Calculated properties

Within r²SCAN, a (001)-oriented surface of RhPdP [Pnma, no. 62] (Pd-terminated, with P beneath) is found to have a shift of the outer Pd atoms toward the vacuum, relative to the slab midplane of -0.13 angstrom.
Within r²SCAN, a (210)-oriented surface of Sr₂BN₂F [Pnma, no. 62] (N-terminated, with F beneath) is found to have an ESS − EV (filled surface states) of 0.20 eV, a lowest empty surface level below the bottom of the conduction band of 0.28 eV and an azimuthally averaged tensile surface stress of 0.1 N/m.
Within HSE06, Ba on Au's site in BaAu2O4 [I41/a] is found to have a trap level Et − Ev (0/1-) of 1.00 eV and a trap depth Ec − Et (0/1-) of 2.10 eV.
C on P's site in MgBeSi2P4 [I-4] was studied in r2SCAN with HSE06 band edges (remark: further charges may be stable), where its number of unpaired electrons in the 0 charge state equals 1 and its number of unpaired electrons in the -1 charge state equals 0.00.
Within r²SCAN, a (210)-oriented surface of orthorhombic MnNiGe [Pnma, no. 62] (Ge-terminated, with Mn beneath) is found to have a sphere-integrated magnetic moment of the topmost manganese atoms of 3.80 μ_B.
Within r²SCAN, a (100)-oriented surface of cubic double perovskite strontium magnesium tungstate (MgWO₄-terminated, with Sr₂O₂ beneath, from the bulk band edges) is found to have an IP of 6.22 eV.
Within HSE06, a (011)-oriented surface of Rb₂AgVS₄ [Fddd, no. 70] (Rb-terminated, with S beneath, from the bulk band edges) is found to have an IP of 4.50 eV.
The neutral point defect V_Sr in Sr₂Ru₇O₁₈ [P-1, no. 2] (strontium-rich environment) was studied in r²SCAN, where its ΔEf equals 8.01 eV.
The (010) surface of Ca5Al6O14 [Cmc21] (ending in 2 O (out of CaO2) over half a plane of Al2O2, Ca (out of CaO2) and 2 O) was studied in r²SCAN, where its surface energy equals 1.50 J/m^2.
Within r2SCAN with HSE06 band edges, the point defect P_Si in Ca₄SiN₄ [P2₁/c, no. 14] (optimal growth conditions for forming the defect) is found to have a formation energy (EF = Eg/2) of -0.70 eV.
Within HSE06, the point defect V_F in Ba₃NF₃ [P2₁/m, no. 11] (on the 2e position, fractional coordinates 0.65, 0.25, 0.61) (remark: further charges may be stable) is found to have a trap level Et − Ev (1+/0) of 1.32 eV and a trap depth Ec − Et (1+/0) of 0.96 eV.
Within r2SCAN with HSE06 band edges, the point defect Co_Zr in m-zirconium(IV) oxide is found to have a trap level Et − Ev (1-/2-) of 2.37 eV, a trap depth Ec − Et (1-/2-) of 2.84 eV, a trap level Et − Ev (2-/3-) of 5.07 eV and a trap depth Ec − Et (2-/3-) of 0.13 eV.
The point defect As_Se in RhSbSe [P2₁3, no. 198] (optimal growth conditions for forming the defect) was studied in r2SCAN with HSE06 band edges, where its formation energy (EF = Eg/2) equals 0.49 eV.
A (10-12)-oriented surface of MgIrAsO₆ [P-31c, no. 163] (terminated by 2 O, with O beneath) was studied in r²SCAN, where its sphere-integrated magnetic moment of the topmost iridium atoms equals 0.65 μ_B.
Within r2SCAN with HSE06 band edges, interstitial B in B-Ta2O5 [C2/c] (remark: further charges may be stable) is found to have a number of unpaired electrons in the +3 charge state of 0.00 and a number of unpaired electrons in the +2 charge state of 1.
Within HSE06, the (20-1) surface of Cu2Al2TeSe3 [C2] (ending in Se over Al, from the bulk band edges) is found to have an IP of 5.89 eV.
TlCu₂S₂ [I4/mmm, no. 139] was studied in r²SCAN, where its average volume per atom equals 19.2 A^3/atom. When TlCu2S2 (I4/mmm) is measured, the volume is 19.09 Å³/atom (diffraction).
The point defect Ho_Ca in Sr₆CaZr(BO₃)₆ [R-3, no. 148] (optimal growth conditions for forming the defect) was studied in r2SCAN with HSE06 band edges (remark: further charges may be stable), where its formation energy (EF = Eg/2) equals -0.75 eV.
A (111)-oriented surface of antiperovskite Sc₃InC (Sc₃In-terminated, with C beneath) was studied in r²SCAN, where its workfunction equals 3.86 eV.
Within r²SCAN, a (110)-oriented surface of half-Heusler MnIrSb (MnIrSb-terminated, with MnIrSb beneath) is found to have a surface energy of 1.30 J/m^2.
Within r²SCAN, a (111)-oriented surface of SrBe₁₃ [Fm-3c, no. 226] (terminated by a half layer of Be, with 3 Be beneath) is found to have a shift of the outer Be atoms toward the vacuum, relative to the slab midplane of -0.15 angstrom.
Within r2SCAN+rVV10 with HSE06 band edges, Se on Te's site in InTe [R3m] (site 3a at 0 0 0.28, in the growth that favours it most) is found to have a formation energy (EF = Eg/2) of 0.08 eV.
Within HSE06, interstitial H in K8At5Br3 [R-3m] (remark: further charges may be stable) is found to have a trap level Et − Ev (1+/1-) of 2.23 eV and a trap depth Ec − Et (1+/1-) of 1.79 eV.
The point defect V_F in Sr₂TeF₂ [I4/mmm, no. 139] was studied in r2SCAN with HSE06 band edges, where its FWHM at room temperature of the luminescence from electron capture by a centre of charge +1 equals 0.52 eV.